Computed values

At the PET-OMat-S (machine-learned potential) level, Ti<sub>2</sub>MoN<sub>3</sub> in Immm shows an average volume per atom of 9.8 Å3/atom.
At the SevenNet-0 (machine-learned potential) level, BiSbO4 in P21/c shows an average volume per atom of 15.3 Å3/atom. In experiments on BiSbO4 (C2/c), the volume is 12.86 Å³/atom (293 K, diffraction).
At the DFT (PBE) level, Ga<sub>2</sub>AlN<sub>2</sub>Sb in P3m1 shows an average volume per atom of 16.7 Å3/atom.
At the r2SCAN meta-GGA level, Li2MnF6 in P-3m1 shows a total magnetic moment per atom of 0.33 Bohr magnetons per atom.
At the EAM (force field) level, PtAu in P-6m2 (+0.75% biaxial strain in the (0001) plane) shows an average volume per atom of 17.3 Å3/atom.
At the DFT (PBE) level, MnFeNi<sub>6</sub> in P4/mmm (uniaxially strained by +1.6% along [001]) shows an average DOS within approximately ±0.2 eV of the Fermi level of 0.745 states/eV per atom, a spin polarization near E<sub>F</sub> of -40.04 %, a maximum spin magnetic moment on a single atom of 3.379 μB, a ΔE vs. the undeformed cell of 1.498 meV/atom and a stress along the uniaxial loading direction (positive for tension) of 2.660 GPa.
According to DFT-LDA, Hf<sub>2</sub>SnGeO<sub>8</sub> in C2/m has a calculated direct gap E<sub>g</sub>,dir of 2.026 eV.
According to PET-MAD-S 1.6 (machine-learned potential), SnSi<sub>5</sub>C<sub>3</sub>Ge<sub>3</sub> in P3m1 (uniaxially strained by +0.5% along [0001]) has a ΔE vs. the undeformed cell of 0.293 meV/atom and a stress along the uniaxial loading direction (positive for tension) of 1.173 GPa.
According to DFT (PBEsol), Sn<sub>2</sub>GeSiO<sub>8</sub> in Cmm2 has an enthalpy of formation of -1.97 eV/atom.
At the r2SCAN meta-GGA level, Sr<sub>2</sub>ZrSnO<sub>6</sub> in I4/m (ε<sub>biax</sub> = +2.25% in the (001) plane, all other strains zero) shows a ΔE vs. the undeformed cell of 14.02 meV/atom and an average in-plane stress (tensile positive) of 7.240 GPa.
At the PET-MAD-S 1.6 (machine-learned potential) level, ScInN<sub>2</sub> in C2/m (-1.5% equibiaxial strain in (001)) shows a ΔE vs. the undeformed cell of 6.567 meV/atom and an average in-plane stress (tensile positive) of -6.067 GPa.
At the DFT (PBEsol) level, BaMg2Bi2 in P-3m1 (on the lattice of BaMg2Sb2) shows a calculated direct gap E<sub>g</sub>,dir of 0.609 eV.
At the HSE06 hybrid DFT level, InB<sub>3</sub>As<sub>4</sub> in P-43m shows a calculated direct gap E<sub>g</sub>,dir of 0.651 eV.
At the r2SCAN meta-GGA level, PdNi7Ge4Si4 in Pm shows an average volume per atom of 13.0 Å3/atom.
At the r2SCAN meta-GGA level, rhombohedral Th<sub>2</sub>Co<sub>17</sub> (uniaxially strained by +3% along [11-20]) shows an average DOS within approximately ±0.4 eV of the Fermi level of 0.982 states/eV per atom, a spin polarization near E<sub>F</sub> of -66.72 % and a maximum spin magnetic moment on a single atom of 1.876 μB.
At the DFT (PBE) level, WRuIr2O8 in Cmmm (+1% biaxial strain in the (010) plane, other dimensions held) shows an average DOS within approximately ±0.4 eV of the Fermi level of 0.423 states/eV per atom and an average in-plane stress (tensile positive) of 6.476 GPa.